Simulation summary

TlTbMgBr₆ in P-31c was studied in r2SCAN+rVV10, where its minimum magnesium–bromine bond distance d_min equals 2.68 Å, its minimum terbium–bromine bond distance d_min equals 2.80 Å and its minimum thallium–bromine bond distance d_min equals 3.26 Å.
Within r²SCAN, La₃Ru in Cmcm is found to have an unscreened Drude plasma energy of 2.69 eV, a lowest unscreened intraband plasma energy over electric-field directions of 2.33 eV, a lowest bulk plasmon energy of 10.21 eV, a localised surface plasmon Q factor (−ε1/ε2) for 633 nm light of 0.06, a solar-weighted absorptance of an optically thick sample of 39 % and a visible light transmission (VLT) through a 10 nm film of 21 %.
C11H11N3O in P-1 was studied in r2SCAN+rVV10, where its energy separation ΔE to the next valence band equals 0.01 eV.
Within r²SCAN, Am₂O₂Br in C2/m is found to have a bulk modulus divided by modulus of rigidity of 2.59, a longitudinal wave speed cL of 3.03 km s⁻¹, a shear sound velocity of 1.53 km s⁻¹, a Debye sound velocity vD of 1.71 km s⁻¹, a Debye temperature (ΘD) of 185 K and a minimal lattice thermal conductivity (k_min) of 0.44 W/(m K).
RbTl₂HoBr₆ in R3 was studied in r2SCAN+rVV10, where its average electron effective mass equals 1.30 m₀.
Dy₂Ni₁₂P₇ in P-6 was studied in r²SCAN, where its average atomic basin volume of dysprosium from Bader analysis equals 14.3 Å3, its average atomic basin volume of nickel from Bader analysis equals 10.5 Å3 and its average atomic basin volume of phosphorus from Bader analysis equals 14.3 Å3.
Within r2SCAN+rVV10, NaTl5I6 in C2/m is found to have a hole eff. mass (8° from c) of 0.52 m₀, an effective hole mass parallel to b of 0.85 m₀ and a hole mass 8° off the bc-plane normal of 1.2 m₀.
Rb₂HoBiSe₄ in P2/m was studied in r2SCAN+rVV10, where its minimum holmium–selenium bond distance d_min equals 2.87 Å, its minimum bismuth–selenium bond distance d_min equals 2.95 Å and its minimum rubidium–selenium bond distance d_min equals 3.37 Å.
Within r2SCAN+rVV10, Hg(SeH)I in R3m is found to have a ΔEf of -0.13 eV atom⁻¹.
BaSr₂CaTe₄ in P2/m was studied in r2SCAN shifted to the HSE06 gap+SOC, where its refractive index in the long-wavelength limit equals 2.36, its ion-clamped dielectric constant equals 5.58, its refractive index at 589 nm equals 2.56, its double refraction at long wavelengths equals 0.004, its 589 nm birefringence equals 0.010 and its photon energy hν at the 1 per micron onset of direct absorption equals 2.73 eV.
Within r²SCAN, Hf₅Ru₄Ag in P4/mmm is found to have a mean ε2 over 800–2500 nm (interband only, no Drude term) of 32.
NiPdCl6 in P-31c was studied in r2SCAN+U+rVV10, where its absolute value of the nuclear quadrupole coupling constant of chlorine equals 47.5 MHz and its highest zero-field quadrupole resonance frequency of the Cl nuclei equals 25.1 MHz.
Within r2SCAN+U, HfWO₄ in Cmmm (remark: One compound that might be among its lowest competing phases, W8O21 (from the Materials Project, space group Pbam, with 116 atoms in its primitive cell), went uncalculated, so the energy above the hull may be too low) is found to have a hull distance of 67 meV per atom.
Rh2PdPt3 in P4/mmm was studied in r²SCAN, where its logarithmic volume derivative of the magnetic moment equals 4.89 and its K equals 245 GPa.
Sr₂Co₂O₅ in Pm was studied in HSE, where its calculated E_gap equals 0.00 eV.
Within r²SCAN, Ti₆Ni₇Ga₁₆ in Fm-3m is found to have a K0 of 137 GPa.